At the r²SCAN level, Cd₂ZnSe₃ [Imm2] shows a theoretical band gap Eg of 1.18 eV. In the lab, Cd2ZnSe3 (alloy, P63mc) shows a band gap of 1.99 eV (295 K, photoluminescence).

According to an optimally tuned hybrid with spin-orbit coupling, YSb₃S₆ [P2₁/m] has a theoretical band gap Eg of 1.48 eV.

At the an optimally tuned hybrid with spin-orbit coupling level, GaVO₄ [I-4] shows a theoretical band gap Eg of 6.21 eV.

According to DD-RSH-CAM with spin-orbit coupling, Mg₂Sn₂Sb₃P [C2] has a theoretical band gap Eg of 1.04 eV.